DFT results

In2GeSTe2 (I4mm) by r²SCAN => calculated energy band gap 0.00 eV
hexagonal Ba-Zn-Ga compound BaZnGa (P6<sub>3</sub>/mmc), neutral zinc-on-gallium antisite defect, 24-atom simulation cell by r2SCAN+SOC => density of states within about 0.4 eV of the Fermi energy 0.769 states/eV per atom
Sr2CdSb2 (Cmc21), (100) surface, 9.5 Å film by HISS => valence band maximum below the vacuum level 4.18 eV
orthorhombic potassium sodium oxide KNaO (Cmmm) by GGA-PBEsol => excess enthalpy over a mechanical mixture of P42/mnm K<sub>2</sub>O and P42/mnm Na<sub>2</sub>O 12.24 meV/atom
Sr2Ta2O7 (C2/m), (110) surface, 5.6 Å film by GGA-PBEsol => valence band maximum below the vacuum level 6.43 eV
hexagonal zirconium selenide ZrSe<sub>2</sub> (P6<sub>3</sub>/mmc), neutral zirconium vacancy (site 2 of 2), selenium-rich, 36 atoms/cell by MACE-MPA-0+D3(BJ) (machine-learned potential) (remark: doubtful) => energy of formation 1.14 eV
tetragonal Sr-Mg-Al compound SrMg<sub>6</sub>Al<sub>2</sub> (P4/mmm), neutral boron interstitial defect, pure-element reservoirs, 72-atom supercell by MACE-MPA-0 (machine-learned potential) => energy of formation 1.02 eV
orthorhombic AsCu<sub>3</sub>Se<sub>4</sub> (Pmn2<sub>1</sub>), neutral copper vacancy (site 1 of 2), pure-element reservoirs, 32-atom supercell by GGA-PBEsol => energy of formation 0.38 eV
tetragonal magnesium indium tin arsenide MgIn<sub>2</sub>SnAs<sub>4</sub> (I-42m), calcium on the magnesium site, substituted fraction x = 1/4 by r²SCAN => substitutional energy -0.33 eV
monoclinic Al<sub>3</sub>AsInP<sub>3</sub>(010) slab (Cm), slab thickness = 4.0 Å by DFT-LDA (remark: doubtful: it includes the strain energy of another functional's geometry) => surface energy γ 0.79 J m-2
hexagonal nickel germanide NiGe(10-10) slab (P6/mmm), slab thickness = 14.3 Å by r²SCAN => calculated energy band gap 0.00 eV
trigonal barium platinum bismuth oxide BaPtBiO<sub>6</sub> (P312), neutral interstitial platinum, 27-atom simulation cell by OFR2 => density of states within about 0.4 eV of the Fermi energy 0.293 states/eV per atom
orthorhombic AsCdSbSn (I2<sub>1</sub>2<sub>1</sub>2<sub>1</sub>) by HSE => calculated largest spacing between adjacent energy levels near the Fermi level 0.202 eV, calculated highest occupied to lowest unoccupied eigenvalue gap 0.202 eV
cubic Mg-Ta-Ir-Zn compound MgTaIrZn(110) slab (F-43m), slab thickness = 8.9 Å by GAM (remark: doubtful: it includes the strain energy of another functional's geometry) => surface energy γ 2.14 J m-2
triclinic Ga<sub>3</sub>InSe<sub>3</sub>Te (P1), neutral selenium-on-tellurium antisite defect (site 1 of 2), pure-element reservoirs, 32-atom supercell by optB88-vdW (remark: doubtful: it includes the strain energy of another functional's geometry) => energy of formation -0.65 eV
rhombohedral KO<sub>8</sub>S<sub>2</sub>V (R-3) by SOGGA => max. atomic spin moment m<sub>s</sub> 1.847 μB
D019 Co<sub>3</sub>Mo by WC => density of states within about 0.4 eV of the Fermi energy 0.903 states/eV per atom, spin polarization near E<sub>F</sub> -0.91 %, max. atomic spin moment m<sub>s</sub> 0.323 μB
orthorhombic sodium lithium iodide Na<sub>4</sub>LiI<sub>5</sub> (Immm) by PET-MAD-S 1.6 (machine-learned potential) => B<sub>0</sub> 19 GPa
V12Ge3As (Fm-3) by rMS-RPBEl (remark: doubtful: it includes the strain energy of another functional's geometry) => ΔE<sub>f</sub> -0.43 eV/atom
Pt2NiCuAl6 (P3m1) by HISS => density of states within about 0.2 eV of the Fermi energy 0.158 states/eV per atom
TiNb2Ru4Al (R-3m), neutral Ru vacancy (next to 3 Al, 4 Nb and 1 Ti), 32-atom cell by r2SCAN+SOC => density of states within about 0.4 eV of the Fermi energy 0.342 states/eV per atom
NiSi2 (I4/mmm), neutral Ni-on-Si antisite, under -0.75% of biaxial strain in the (001) plane, 24-atom cell by GGA-PBEsol => density of states within about 0.4 eV of the Fermi energy 0.304 states/eV per atom
hexagonal Gd-Pd-Sn compound GdPdSn (P-62m) by GGA-PBEsol => volume per atom 21.5 Å³/atom [experimental value: GdPdSn (Pnma): volume 22.08 Å³/atom (diffraction)]
BeZnSn2As4 (I-42m), neutral Sn vacancy, 32-atom cell, from the pure elements by AM05 (remark: doubtful: it includes the strain energy of another functional's geometry) => energy of formation 3.61 eV
Na3LuCl6 (R-3), neutral Lu-on-Na antisite (site 1 of 2), 30-atom cell by HSE => calculated largest spacing between adjacent energy levels near the Fermi level 6.277 eV, calculated highest occupied to lowest unoccupied eigenvalue gap 0.000 eV, total spin magnetic moment of the cell 2 μB, max. atomic spin moment m<sub>s</sub> 0.663 μB
orthorhombic thorium aluminum carbide Th<sub>2</sub>Al<sub>2</sub>C<sub>3</sub>(010) slab (Pnnm), slab thickness = 17.3 Å by HSE => calculated energy band gap 0.00 eV
triclinic AlBr<sub>5</sub>ClTi (P1) by MACE-MPA-0 (machine-learned potential) => elastic-constant Debye temperature T<sub>D</sub> 251.9 K
HfTa2Nb2C5 (C2/m) by MACE-MPA-0 (machine-learned potential) => volume per atom 11.5 Å³/atom
NbTi2Si3C6 (P3m1), In substituting for Ti (site 1 of 2), 1 in 6 by HSE => density of states within about 0.4 eV of the Fermi energy 0.126 states/eV per atom
monoclinic magnesium beryllium cadmium selenide MgBeCdSe<sub>3</sub> (Cc) by HSE => mean interatomic distance between beryllium and its 4 nearest neighbouring atoms 2.261 Å, mean interatomic distance between magnesium and its 4 nearest neighbouring atoms 2.562 Å
tetragonal cesium thallium chloride Cs<sub>2</sub>TlCl<sub>5</sub> (I4mm) by DSH => calculated largest spacing between adjacent energy levels near the Fermi level 5.373 eV, calculated highest occupied to lowest unoccupied eigenvalue gap 5.373 eV
tetragonal Y-Ti-Nb-Ir compound YTiNbIr<sub>2</sub> (I-4m2) by BEEF-vdW => density of states within about 0.4 eV of the Fermi energy 0.698 states/eV per atom